GGA-PBE predicts that Sc2FeCo3 in R-3m, rhombohedral has a largest atomic moment of 2.17 μB, a magnetisation of 0.63 T, a size of the spin polarisation at Fermi level of 44 % and a lead of parallel spins over the best other order of 30 meV per magnetic atom.

r²SCAN predicts that LiPd2F5 in P21/m, monoclinic has a largest atomic moment of 1.34 μB, a magnetisation of 0.00 T and a lead of parallel spins over the best other order of -91 meV per magnetic atom.

r2SCAN+U gives GdCrO3 in Imma, orthorhombic a largest atomic moment of 6.85 μB, a magnetisation of 0.00 T and a lead of parallel spins over the best other order of -26.7 meV per magnetic atom.

Experimentally, GdPt (Pnma) has a saturation moment per atom of 3.35 μB (polycrystal, 4.2 K, spontaneous magnetization). GGA-PBE predicts that GdPt in Fm-3m has a largest atomic moment of 6.93 μB, a magnetisation of 0.00 T, a size of the spin polarisation at Fermi level of 0.0 % and a lead of parallel spins over the best other order of -5 meV per magnetic atom.

r²SCAN predicts that CsLaCo2O6 in Fm-3m has a largest atomic moment of 2.26 μB, a magnetisation of 0.63 T, a size of the spin polarisation at Fermi level of 61 % and a lead of parallel spins over the best other order of 41 meV per magnetic atom.

r²SCAN predicts that Mn3F8 in P-1 has a largest atomic moment of 3.98 μB, a magnetisation of 1.03 T and a lead of parallel spins over the best other order of 3 meV per magnetic atom.

In the lab, CoSb2O6 (P42/mnm) shows an ordered moment of 3.3 μB (for Co, give or take 0.2, extrapolated to 0 K, by neutron diffraction). r²SCAN gives trirutile CoSb2O6 a largest atomic moment of 2.56 μB, a magnetisation of 0.00 T and a lead of parallel spins over the best other order of -6 meV per magnetic atom.

r²SCAN predicts that NaLiCu2F6 in Pc has a largest atomic moment of 0.75 μB, a magnetisation of 0.00 T and a lead of parallel spins over the best other order of -19.7 meV per magnetic atom.

r2SCAN+U gives BeNiMnO4 in P4122, tetragonal (remark: the magnetic order is undecided) a largest atomic moment of 2.62 μB, a magnetisation of 0.00 T and a lead of parallel spins over the best other order of -2 meV per magnetic atom.

r²SCAN predicts that Li2CaC in P6/mmm, hexagonal has a largest atomic moment of 0.46 μB, a magnetisation of 0.00 T, a size of the spin polarisation at Fermi level of 0.0 % and a lead of parallel spins over the best other order of -19.6 meV per magnetic atom.

r²SCAN predicts that Mg4VO5 in Immm, orthorhombic has a largest atomic moment of 2.12 μB, a magnetisation of 0.00 T and a lead of parallel spins over the best other order of -228 meV per magnetic atom.

r2SCAN+U gives Mn6OF11 in Amm2, orthorhombic a largest atomic moment of 4.27 μB, a magnetisation of 0.00 T and a lead of parallel spins over the best other order of -8 meV per magnetic atom.

r2SCAN+U gives vanadomalayaite (CaVSiO5) (remark: the magnetic order is undecided) a largest atomic moment of 0.79 μB, a magnetisation of 0.00 T and a lead of parallel spins over the best other order of -1 meV per magnetic atom.

r²SCAN predicts that VMn2B3 in C2/c, monoclinic has a largest atomic moment of 2.32 μB, a magnetisation of 0.97 T, a size of the spin polarisation at Fermi level of 39 % and a lead of parallel spins over the best other order of 11.6 meV per magnetic atom.

r²SCAN gives EuF2 in Fm-3m (remark: the magnetic order is undecided) a largest atomic moment of 6.78 μB, a magnetisation of 1.67 T and a lead of parallel spins over the best other order of 1 meV per magnetic atom.

r2SCAN+U gives Lu4V3ReO14 in R-3m, rhombohedral a largest atomic moment of 1.21 μB, a magnetisation of 0.28 T and a lead of parallel spins over the best other order of 27.1 meV per magnetic atom.